DFT results

Au₄In₂Sb in R-3m; OFR2; computed band gap 0.0 eV
W2SiN in P2; PBEsol; elastic Debye temperature 374.5 K
Cr₈BC₃ in P422; TPSS (remark: doubtful: it includes the strain energy of another functional's geometry); energy of formation -0.1 eV/atom
Mg4NiAu2 in R-3m, (10-10) surface, 5.2 Å film; HSEsol; work function 3.8 eV
TiSn₃S₂Se₆, Te at the S position (TeS) (next to 2 Sn and 1 Ti) in a sheet, x_Te = 25%; SCAN (remark: doubtful); electron affinity 5.7 eV
Sc₄NiIn₃ in P4/mmm, neutral Sc monovacancy (VSc) (13-fold site), supercell of 32 atoms; r2SCAN (remark: doubtful); net spin moment of the cell 3.426 μB
Mn₂Co₄Ga₂C, (101) surface slab, around 8 Å in thickness, indices relative to the ordered structure's axes, outermost Co exchanged for Rh; r2SCAN; net moment 1.1 μB/atom
Sc4MoAl3 in I4/mmm; revTPSS; energy of formation -0.4 eV/atom
Rb₄MnBr₆ in R-3c, neutral Rb monovacancy (VRb) (6-fold site), supercell of 44 atoms; r2SCAN; net spin moment of the cell 19 μB; largest spin moment on one atom 4.590 μB
CaV2O6 in C2/c, (010) surface, 9.8 Å film; HSE12; computed smallest direct gap 5.352 eV
wurtzite-stannite copper zinc silicon sulfide, Sb at the Cu position (SbCu), on 1 of 8 sublattice sites; r2SCAN; substitution energy 3.5 eV
Zn4Se3Te in Amm2, Sb substituting for Te, 1 in 4; PET-OMAD-S (machine-learned potential); substitution energy 1.4 eV
WRh₂Cu(100) slab in I4/mmm, 9.6 Å thick film; r2SCAN; mean distance to the nearest neighbour 2.578 Å; distance between the film's outermost nuclei 7.818 Å; shortest distance between two atoms 2.517 Å
NiAuSn₂(100) slab in Pmmn, 7.7 Å thick film; LDA (remark: doubtful: it includes the strain energy of another functional's geometry); surface energy 0.9 J/m2
ZrPo(10-10) slab in P6₃/mmc, 13.0 Å thick film; r²SCAN+SOC; work function 3.6 eV
Hf4Ti4C5 in R3m, Cl substituting for C (site 3 of 3), 1 in 10; r2SCAN; substitution energy 0.5 eV
nickel tantalate (NiTa₂O₆) in P4₂/mnm, Ru at the Ni position (RuNi), on 1 of 4 sublattice sites; PBEsol+DMFT; largest lasting moment of a d shell in the paramagnet 1.868 μB; largest instantaneous moment of a d shell 1.909 μB
Sc₂Pt₄SiGe in Amm2; r2SCAN; mean distance from Ge to its 9 nearest neighbours 2.641 Å
Cs3H2Br in P-3m1, neutral H interstitial, 24-atom cell, from the pure elements; optB88-vdW (remark: doubtful: it includes the strain energy of another functional's geometry); defect formation energy 1.2 eV
Sb₂STe₂, neutral S monovacancy (VS) (6-fold site) in a sheet, supercell of 40 atoms; TASK (remark: doubtful: the cells may differ in a second way, such as a distortion that only some of them made, so their differences needn't come from the stated change); ionization energy 5.4 eV
Pb₄SnS₅(110) slab in C2/m, 7.8 Å thick film; HSE06; mean distance to the nearest neighbour 2.656 Å; distance between the film's outermost nuclei 6.877 Å; shortest distance between two atoms 2.524 Å
SrCoGe₂(11-20) slab in R-3m, 8.0 Å thick film; PBEsol; work function 3.6 eV
Cs₂Sr₂AsSb in P4mm, neutral Sr-on-Cs antisite defect (SrCs) (14-fold site), supercell of 24 atoms; HSE06; largest spin moment on one atom 0.039 μB
KAuTe₂(100) slab in P4/mbm, 12.1 Å thick film; HSE06; computed band gap 1.4 eV
ZrMoSeTe3 in P3m1, neutral Te vacancy (site 3 of 3), 24-atom cell; rVV10 (remark: doubtful: the average over energy may be far from the value at the Fermi level itself, and can even change the other way); density of states within about 0.4 eV of the Fermi level 0.326 states/eV per atom
Ba₂CaPt₇Al₂ in R-3m; TM; density of states within about 0.4 eV of the Fermi level 0.380 states/eV per atom
AgPdAl₃ in P3m1; PBEsol; density of states within about 0.4 eV of the Fermi level 0.201 states/eV per atom; energy of mixing from Ag2Al3 and Pd2Al3 in the P-3m1 structure -36.42 meV/atom
Ba₄Rh₂AuZn in P-6m2, neutral Zn monovacancy (VZn), supercell of 32 atoms; r²SCAN+SOC; density of states within about 0.4 eV of the Fermi level 0.702 states/eV per atom
cadmium selenide (CdSe) in Fm-3m, Bi at the Se position (BiSe), on 1 of 16 sublattice sites; PET-OMat-S+D3(BJ) (machine-learned potential); substitution energy 2.2 eV
LiAlH4 in I41/a, (001) surface, 13.0 Å film; r2SCAN; ionization energy 6.9 eV
CsClF in I4/mmm, (110) surface, 6.0 Å film; r²SCAN+SOC; electron affinity 2.5 eV
palladosilicide (palladium silicide); LDA; volume 14 Å³/atom; vs measured: volume 13.94 Å³/atom (diffraction)